According to PBEsol, PdPtNi2 [P4/mmm] (on the lattice of FePtNi2) has a lowest optical phonon at the zone centre (negative if imaginary) of 136.7 cm⁻¹.

According to r2SCAN, PbZnPAs [R3m] has a density of 6.244 g/cm³, a mean distance to the nearest neighbour of 2.498 Å, a lattice constant a of 4.121 Å, a lattice constant c of 20.53 Å and a mean distance from the Pb site to its 4 nearest neighbours of 2.675 Å.

According to LDA, AlIn5As6 [P3m1] has a volume of 26 Å³/atom.

At the PET-OMAD-S (machine-learned potential) level, PbSnGe2 [P-4m2] shows a formation energy of 0.2 eV/atom.

According to TPSS, MnScAlS2Se2 [P1] has a mean electron effective mass of 2.09 m_e.

At the HSE12s level, Mo3WS6Te2 [P3m1] shows a calculated smallest direct gap of 1.556 eV.

At the r2SCAN level, PbF4 [Fdd2] (on the lattice of ZrF4) shows a lowest optical phonon at the zone centre (negative if imaginary) of 41.71 cm⁻¹, a mean electronic relative permittivity of 2.740 and a long-wavelength refractive index (mean over directions) of 1.655.

At the HSE06+D3(BJ) level, W2NbS3Se3 [Cm] shows a density of states within about 0.2 eV of the Fermi level of 0.249 states/eV per atom.

According to r2SCAN, Al2Ir [P-62m] has a volume of 14 Å³/atom.

According to LDA, TaBaO3 [Pm-3m] has a calculated band gap of 0.0 eV.

At the rev-vdW-DF2 level, Ga2Au2CaSr [P-3m1] shows a density of states within about 0.2 eV of the Fermi level of 0.526 states/eV per atom.

At the PET-OMat-S (machine-learned potential) level, Ag2YLa [Fm-3m] shows a bulk modulus of 56 GPa.

According to r2SCAN, Heusler InPd2Gd (+1% biaxial strain in the (001) plane) has a volume of 20 Å³/atom. When unstrained InPd2Gd (Fm-3m) is measured, the volume is 19.27 Å³/atom (diffraction).

At the LDA level, MoNb3S8 [R3m] shows a density of states within about 0.4 eV of the Fermi level of 0.626 states/eV per atom.

At the SevenNet-0 (machine-learned potential) level, AlPtO2 [R-3m] shows an elastic constant C44 of 48.15 GPa, a Poisson's ratio (Hill average) of 0.334, a longitudinal speed of sound in a polycrystal of 5.463 km/s, a transverse speed of sound in a polycrystal of 2.728 km/s and an elastic Debye temperature of 412.4 K.

At the HSEsol level, MgSiN2 [P3m1] shows a calculated smallest direct gap of 2.925 eV. Measurements on MgSiN2 (Pna21) find a smallest direct gap of 6.35 eV (film, optical transmittance).

According to PET-OMAD-S (machine-learned potential), stannite SnZnAg2S4 (remark: without LO-TO splitting) has a highest zone-center phonon frequency of 329 cm-1.

At the HSE06 level, Li2Cs2SSe [P4mm] (remark: doubtful) shows a mean electron effective mass of 0.64 m_e.

At the PBEsol level, MgCd4Se2Te3 [R3m] (at 6 GPa) shows a volume of 28 Å³/atom.

According to PBEsol, MgZn2In2Se6 [P1] (-2% biaxial strain in the (100) plane) (remark: without LO-TO splitting) has a highest zone-center phonon frequency of 317 cm-1.

At the LDA level, GeS2 [I41/amd] shows a volume of 20 Å³/atom. Experiment gives GeS2 (I-42d) a volume of 22.88 Å³/atom (diffraction).

At the r2SCAN level, GaInB2N4 [I-42m] (at 1.5 GPa) shows a lattice constant a of 4.078 Å, a lattice constant c of 8.821 Å, a density of 5.936 g/cm³, a mean distance to the nearest neighbour of 1.746 Å, a shortest distance from In to its first shell of neighbours of 2.062 Å and a longest distance from In to its first shell of neighbours of 2.062 Å.

At the r2SCAN level, Ge2N2O [Imm2] (+1.6% biaxial strain in the (001) plane, other dimensions held) shows a mean distance to the nearest neighbour of 1.797 Å, a shortest distance from Ge to its first shell of neighbours of 1.766 Å and a longest distance from Ge to its first shell of neighbours of 1.852 Å.

According to HSE06, cubic BN (+2.4% uniaxial strain along [001]) has a lowest optical phonon at the zone centre (negative if imaginary) of 1048 cm⁻¹.

At the AM05 level, AgPt2Mg3 [P4/mmm] shows a volume of 16 Å³/atom.

According to r2SCAN+D4, NaIO3 [R3m] has a volume of 17 Å³/atom. Measurements on NaIO3 (Pna21) find a volume of 14.94 Å³/atom (diffraction).

At the rVV10 level, SnGeBi2S5 [R3m] (remark: doubtful: differences from other cells or methods may come from unequal k-meshes, smearings or other settings) shows a lowest optical phonon at the zone centre (negative if imaginary) of 26.81 cm⁻¹.

According to PBEsol, AlZnCuSe3 [Cm] has a calculated band gap of 0.6 eV.

According to SCAN, AlGa2Ni3 [P-3m1] has a volume of 12 Å³/atom.

According to r2SCAN, CuAl2-type FeGe2 (remark: without LO-TO splitting) has a highest zone-center phonon frequency of 308 cm-1.

At the r2SCAN level, NbHfF6 [Fm-3m] (remark: doubtful: a missing or small moment may come from starting with too little spin, or none) shows a lowest optical phonon at the zone centre (negative if imaginary) of 66.38 cm⁻¹.

At the r2SCAN level, VTi2Si3 [Amm2] shows a formation energy of -0.5 eV/atom.